DFT results

crystal & space group & system & theory & remark & volume [Å³ per atom] & expt. \\
\hline
Pb2HfSnO6 & P4/mmm & at 10 GPa & PET-OMAD-S (machine-learned potential) & - & 13 & - \\
klockmannite copper(II) selenide & - & biaxial ε_∥ = -1.2%, (0001) plane & PET-OMAD-S (machine-learned potential) & - & 19 & unstrained CuSe (P63/mmc): volume 19.31 Å³/atom (diffraction) \\
SbI3 & P63 & -3.6% uniaxial strain along [11-20] & PET-OMat-S+D3(BJ) (machine-learned potential) & - & 40 & unstrained SbI3 (R-3): volume 42.20 Å³/atom (diffraction) \\
CoNiSi4 & C2/m & biaxial ε_∥ = -1.5%, (010) plane & DFT-PBE & - & 13 & - \\
Li6CoMnN4 & I222 & +1.5% biaxial strain in the (001) plane & DFT-PBEsol & doubtful & 9 & - \\
Pb2SbVO6 & Pmm2 & - & DFT-PBE & - & 16 & - \\
HfZrSi2O8 & I-4m2 & biaxial ε_∥ = -4.5%, (001) plane & PET-OMAD-S (machine-learned potential) & - & 10 & - \\
Ti5HfCN5 & Cm & -0.5% uniaxial strain along [100] & PET-MAD-S 1.6 (machine-learned potential) & - & 10 & - \\
MoVSn2Se8 & Pm & biaxial ε_∥ = -0.8%, (001) plane & rev-vdW-DF2 & - & 23 & - \\
InAlPSb & Pmm2 & under 0.5 GPa & PET-OMat-S (machine-learned potential) & - & 22 & - \\
Ni2AgCuAl2 & Amm2 & - & MACE-MPA-0 (machine-learned potential) & - & 16 & - \\
MgNiMn3O8 & R-3m & - & PBE+U & - & 11 & - \\
Al6S7 & P2_1/m & - & DFT-PBEsol & - & 18 & - \\
ordered MnSe0.5Te0.5 & P4/mmm & - & MACE-MPA-0 (machine-learned potential) & not the ground state & 22 & - \\
face-centered cubic aluminum & - & under 1.5 GPa & EAM (force field) & - & 16 & Al (Fm-3m) at ambient pressure: volume 16.41 Å³/atom (diffraction) \\
ordered Ta0.25Nb0.75P & C2 & - & DFT-PBEsol & - & 16 & - \\
ordered Hf0.25Ti0.75O2 & Cmmm & - & PET-OMat-S (machine-learned potential) & - & 11 & - \\
ordered RuGe0.5Si0.5 & P4/mmm & - & SevenNet-l3i5 (machine-learned potential) & - & 13 & - \\
ordered HfS1.75Se0.25 & P3m1 & biaxial ε_∥ = -1.5%, (0001) plane & PBE+D3(BJ) & - & 21 & - \\
Al5BN6 & P3m1 & - & MACE-MPA-0 (machine-learned potential) & - & 10 & - \\
HfCo3P2 & P6/mmm & - & DFT-PBE & - & 12 & - \\
Bi2RuFeO6 & R3 & - & DFT-PBEsol & doubtful & 12 & - \\
Cd4HgS5 & P3m1 & +1.6% uniaxial strain along [0001] & DFT-PBEsol & - & 25 & - \\
TiMoVN3 & Imm2 & under 6 GPa & DFT (LDA) & - & 9 & - \\
beta-SnS & Cmcm & - & DFT-PBE & - & 25 & SnS (Pnma): volume 24.19 Å³/atom (diffraction) \\
HfTi3N4 & Cmmm & +1% biaxial strain in the (001) plane & GFN1-xTB (tight binding) & - & 9 & - \\
Sc3In2N5 & I4/mmm & +0.75% biaxial strain in the (110) plane & DFT-PBEsol & - & 12 & - \\
VTiCN & R3m & - & PET-OMat-S (machine-learned potential) & - & 9 & - \\
MoRu & P4/mmm & - & DFT-PBE & - & 15 & - \\
ordered Mo0.75W0.25S2 & Imm2 & uniaxially strained by +0.5% along [100] & DFT (LDA) & - & 17 & - \\
Pt2Pd3RuSi3 & Pm & -2.25% uniaxial strain along [100] & DFT-r2SCAN & - & 14 & - \\
TiMoSi2 & Pmm2 & biaxial ε_∥ = -0.75%, (001) plane & DFT (LDA) & - & 14 & - \\